DFT-LDA run on 3R-S2W, -1.2% axial strain in the [1-100] direction finished: calculated band gap = 0.97 eV; vs experiment: unstrained S2W (3R, R3m): optical gap = 2.07 eV
GFN1-xTB (tight binding) run on Al4As2PSb (space group P-42m) finished: bulk modulus = 71 GPa
rev-vdW-DF2 run on BBiS4Sr (space group C2/m) finished: calculated smallest direct gap = 1.880 eV
DFT (PBEsol) run on Al8CoZr2 (space group P4/mmm) finished: volume = 16.2 Å³ per atom
PET-OMat-S (machine-learned potential) run on C2CuSbTi4 (space group P-6m2) (remark: doubtful: the cell is unstable against strain in DFT) finished: bulk modulus = 132 GPa
BLYP run on Al3BaCu2 (space group P6/mmm) finished: formation energy = -0.31 eV per atom
r2SCAN+D3(BJ) run on AlLa (space group Pm-3m) finished: density of states within about 0.2 eV of the Fermi level = 0.294 states/eV per atom, mean Fermi velocity = 5.327 10⁵ m/s, Drude plasma energy (mean over directions) = 3.150 eV, resistivity times mean free path, ρλ (mean over directions) = 35.54 10⁻¹⁶ Ω m²
DFT (PBEsol) run on Ba10CaLa (space group I4/mmm), (100) in-plane biaxial strain of +2% finished: volume = 55.4 Å³ per atom
r2SCAN meta-GGA run on BiLiRuZr (space group F-43m), in the unit cell of LiZrRuSb finished: mean distance to the nearest neighbour = 2.780 Å, mean distance from the Bi site to its 8 nearest neighbours = 2.780 Å
optB88-vdW run on CrSn2 (space group I4/mmm) finished: density of states within about 0.4 eV of the Fermi level = 0.651 states/eV per atom
WC run on GeSi2 (space group I-4m2), -3% biaxial strain parallel to (001), zero out-of-plane strain finished: calculated band gap = 0.19 eV
HSE12 run on SiTiZn (space group Cmcm) finished: volume = 15.0 Å³ per atom
DFT (PBEsol) run on Ga5InP6 (space group P-4m2) finished: lowest optical phonon at the zone centre (negative if imaginary) = 57.70 cm⁻¹, mean lattice thermal conductivity at 300 K = 45.40 W/(m K), lattice thermal conductivity across the c axis at 300 K = 52.36 W/(m K), lattice thermal conductivity along the c axis at 300 K = 31.48 W/(m K), mean lattice thermal conductivity at 300 K with a single isotope of each element = 48.00 W/(m K)
r2SCAN meta-GGA run on MgO2Zn (space group P4/mmm), at 15 gigapascals finished: lattice constant a = 2.929 Å, lattice constant c = 4.138 Å, density = 5.692 g/cm³, mean distance to the nearest neighbour = 2.069 Å, shortest distance from Mg to its first shell of neighbours = 2.069 Å, longest distance from Mg to its first shell of neighbours = 2.071 Å
LDA+SOC run on CoMgO2 (space group P4/mmm) (remark: not the ground state) finished: calculated band gap = 0.00 eV
PBEsol+D3 run on AgC4GaN2P2 (space group Cmm2) finished: calculated smallest direct gap = 3.309 eV
DFT (PBEsol) run on Pt8Sc (space group I4/mmm) finished: lowest optical phonon at the zone centre (negative if imaginary) = 97.22 cm⁻¹
WC run on CaMgSe2 (space group P4/mmm) (remark: doubtful) finished: electron effective mass = 0.28 electron masses
HSE06 hybrid DFT run on CdBiO2I (space group I4mm) finished: volume = 20.9 Å³ per atom
AM05 run on Ga2InP3 (space group C222_1) (remark: doubtful: it includes the strain energy of another functional's geometry) finished: formation energy = -0.32 eV per atom
HSE06 hybrid DFT run on In2O7Ti2 (space group C2/m), -3% biaxial strain parallel to (001), zero out-of-plane strain (remark: without LO-TO splitting) finished: highest zone-center phonon = 957 cm⁻¹
r2SCAN meta-GGA run on Co3GaMg2 (space group R-3m) (remark: without LO-TO splitting) finished: highest zone-center phonon = 336 cm⁻¹
mTASK run on F6MgZn2 (space group P-31m), at 12 gigapascals finished: calculated band gap = 7.64 eV
PET-OMat-S (machine-learned potential) run on Si3Ti2V (space group Amm2), at 4 gigapascals finished: lowest optical phonon at the zone centre (negative if imaginary) = 157.9 cm⁻¹
rev-vdW-DF2 run on AgGaHf (space group P-6m2) finished: bulk modulus = 118 GPa
DFT-LDA run on CdCl2 (space group P3m1) finished: calculated smallest direct gap = 3.262 eV; vs experiment: CdCl2 (R-3m): band gap = 6.4 eV (single crystal, near-normal-incidence reflectance)
MVS run on FH2K3 (space group I4/mmm) finished: electron effective mass = 1.13 electron masses
DFT (PBEsol) run on IrAsTe (space group Pmn21), -2% biaxial strain in the (100) plane finished: lowest optical phonon at the zone centre (negative if imaginary) = 96.83 cm⁻¹
r2SCAN meta-GGA run on zinc-blende BP (space group F-43m), +4.5% shear strain between [001] and [110] finished: mean distance to the nearest neighbour = 1.935 Å, shortest distance from P to its first shell of neighbours = 1.935 Å, longest distance from P to its first shell of neighbours = 1.992 Å
DFT (PBEsol) run on BaIn2O4 (space group P2_1/m) finished: bulk modulus = 107 GPa
rMGGAC run on Au2SiS3 (space group Cmc21) finished: calculated smallest direct gap = 2.220 eV
BEEF-vdW run on AgCuHgI4 (space group I-4) finished: volume = 38.9 Å³ per atom